Calculations on chalcopyrite copper aluminum disulfide (space group I-42d) with DFT-PBEsol (remark: without LO-TO splitting) yield a highest Γ-point phonon frequency of 436 cm⁻¹. Experiment gives it a highest zone-centre phonon of 446 cm⁻¹ (single crystal, 300 K, Raman scattering).
Calculations on SrPt3Cu2 (space group P6/mmm) with DFT-PBEsol yield a Hill shear modulus of 70.40 GPa, a polycrystalline Young's modulus (Hill) of 183.4 GPa, a C11 of 251.4 GPa, a C12 of 106.4 GPa, a C13 of 103.0 GPa and a C33 of 264.1 GPa.
With PET-OMAD-S (machine-learned potential), we obtain for ordered Cd0.2Zn0.8S0.8Se0.2 (space group R3m) a formation energy from the elements of -0.73 eV atom⁻¹.
With DFT (LDA), we obtain for ordered ZnS0.5Se0.5 (space group P-4m2) (pressurized to 4.5 GPa) a wavenumber of the lowest-lying optical phonon at the Brillouin zone centre (negative if imaginary) of 57.78 cm⁻¹.
With rVV10, we obtain for SnSTe (space group R-3m) (constrained to the TiSTe lattice) an electronic DOS in a window of about ±0.2 eV centered on the Fermi energy of 0.404 states/eV per atom.
Calculations on Ag10PtAu (space group Fmmm) (+3% biaxial strain in the (100) plane) with DFT-PBEsol yield a wavenumber of the lowest-lying optical phonon at the Brillouin zone centre (negative if imaginary) of 40.67 cm⁻¹.
With r2SCAN+D3(BJ), we obtain for trigonal barium disilicide (space group P-3m1) an atomic volume of 25.3 Å3/atom. Experiment gives it a volume of 25.20 Å³/atom (diffraction).
With DFT-HSE06, we obtain for CsLiS (space group P-6m2) a theoretical band-gap energy of 3.27 eV.
With DFT-PBEsol, we obtain for Zr4AsC2S (space group P-6m2) an electronic DOS in a window of about ±0.2 eV centered on the Fermi energy of 0.406 states/eV per atom, a Hill shear modulus of 110.8 GPa, a polycrystalline Young's modulus (Hill) of 274.9 GPa, a C11 of 286.4 GPa, a C12 of 101.3 GPa and a C13 of 126.1 GPa.
With PET-MAD-S 1.6 (machine-learned potential), we obtain for BN (space group F-43m) (+2% uniaxial strain along [001], other dimensions held) a ΔE vs. the undeformed cell of 5.313 meV per atom and a longitudinal stress in uniaxial tension (+) or compression (−) of 14.41 GPa.
With DFT-PBEsol, we obtain for TaVNbRu (space group Imma) an electronic DOS in a window of about ±0.4 eV centered on the Fermi energy of 0.650 states/eV per atom, a Hill shear modulus of 98.76 GPa, a polycrystalline Young's modulus (Hill) of 259.6 GPa, a frequency of the highest optical mode at Γ in the computed cell of 287.4 cm⁻¹, a formation energy referenced to the P4/mmm phases of Ta2NbRu and V2NbRu of 42.26 meV per atom and an isotropic Poisson ratio (VRH) of 0.314.
Calculations on ordered Cd0.4Hg0.4Zn0.2S (space group Cm) with Stillinger-Weber (force field) yield an atomic volume of 23.9 Å3/atom.